Computed values

crystal	symmetry	experiment	functional	average volume per atom [Å³/atom]
tetragonal NpRh4As3	P4/mmm	-	GGA-PBE	17.2
C15 ZrV2	-	volume = 17.09 Å³/atom (diffraction)	GGA-PBEsol	15.9